Computed values

germanium(IV) selenide in C2/m (without spin polarization) was studied in r²SCAN+rVV10, where its volume per atom equals 26.6 Å³/atom. Within HSE06, GeO₆Sr₂Ti in Fm-3m is found to have a calculated bandgap of 4.41 eV. Bi₂Sn in R-3m was studied in r²SCAN+rVV10, where its theoretical density equals 8.26 g/cm3, its atomisation energy per atom equals 2.81 eV/atom and its density of states at the Fermi level equals 0.12 per eV per atom. Within r2SCAN, L21 Co₂GeSc is found to have an E_f of -0.41 eV/atom. Within r2SCAN, Th5Be3Si3 in Amm2 is found to have a modulus of rigidity (G) of 64 GPa and a Young's modulus of elasticity of 156 GPa. argentic fluoride in Cmce was studied in r2SCAN, where its calculated bandgap equals 0.80 eV. Experiment gives AgF2 (alpha-AgF2, Pbca) a band gap of 2.2 eV (ceramic, spectroscopic ellipsometry). Within HSE06, potassium hexachloromanganate(IV) in Fm-3m is found to have a max. atomic moment of 3.13 Bohr magnetons, a saturation magnetization of 0.00 T and a ferromagnetic stabilization energy relative to the lowest competing magnetic order of -3.1 meV per magnetic atom. Mn5Al2Si3 in P21 was studied in r2SCAN, where its volume per atom equals 12.7 Å³/atom. AcFeNiGe2 in I-4m2 was studied in r2SCAN, where its volume per atom equals 19.0 Å³/atom. Within r²SCAN+U+rVV10, NiO₇W₂ in Pnna (remark: the magnetic order is undecided) is found to have a total magnetic moment per atom of 0.00 μB per atom. Al₄B₁₄Cr₁₄Ni₃ in Cmmm was studied in r2SCAN, where its E_f equals -0.46 eV/atom. CrGa₆Ti₁₁ in P-62m was studied in r2SCAN, where its E_f equals -0.34 eV/atom. Ga₄O₁₂Ru₃ in P2₁/c was studied in r2SCAN, where its E_f equals -1.63 eV/atom. Within r²SCAN+rVV10, Ga₂GeSb in Pm is found to have a volume per atom of 24.7 Å³/atom. GaTiN2 in Pnma was studied in r2SCAN (remark: the magnetic order is undecided), where its total magnetic moment per atom equals 0.00 μB per atom. AgPtAuO2 in C2/m was studied in r2SCAN, where its E_f equals -0.37 eV/atom. B₂BeO₄ in Cc was studied in r2SCAN, where its modulus of rigidity (G) equals 179 GPa and its Young's modulus of elasticity equals 434 GPa. Within r2SCAN, AsCoLi in P4/nmm is found to have a K0 of 61 GPa. Within r2SCAN, ordered RhCd₀.₅Zn₀.₅ in Fm-3m is found to have a K0 of 172 GPa. Within r2SCAN, the (001) surface of Er2Y2Fe2NiCuC4 in P-4m2 is found to have an electron work function of 2.13 eV. cadmium(II) telluride in Im-3 (start: HSE06) was studied in derived from G₀W₀@HSE06, where its G0W0 correction to the HSE06 band gap equals 1.04 eV. Within r2SCAN, Sr2IrSiSe6 in P-1 is found to have a volume per atom of 26.6 Å³/atom. Within r2SCAN, Al₅Be₄Ni₃O₁₆(1-11) surface in P1 is found to have a specific surface energy of 1.73 J/m2. Within r2SCAN, GaHfN in Cmcm is found to have a theoretical density of 9.09 g/cm3, an energy above the lowest-energy combination of other phases of 316 meV per atom, an atomisation energy per atom of 5.63 eV/atom and a density of states at the Fermi level of 0.20 per eV per atom. Within r2SCAN, BiLi₅O in P2₁ is found to have a volume per atom of 15.5 Å³/atom. Within r2SCAN, Ba₃BiO₆(11-3) surface in P2₁/c is found to have a specific surface energy of 0.35 J/m2. Within r2SCAN, Sc3MoN4 in C2 is found to have a calculated bandgap of 0.12 eV. ordered AgThNTe₀.₅Se₀.₅ in P4mm was studied in r2SCAN, where its K0 equals 79 GPa. CsMn4AsS3 in P42/m was studied in HSE06, where its total magnetic moment per atom equals 0.00 μB per atom. Mn2VO(PO4)2 in I4cm was studied in r²SCAN+U+rVV10, where its E_f equals -2.40 eV/atom. Al₂HfNd in P-3m1 was studied in r2SCAN (remark: 4f moments left out), where its total magnetic moment per atom equals 0.00 μB per atom. copper diarsenate in Fdd2 was studied in r²SCAN+U+rVV10, where its total magnetic moment per atom equals 0.00 μB per atom.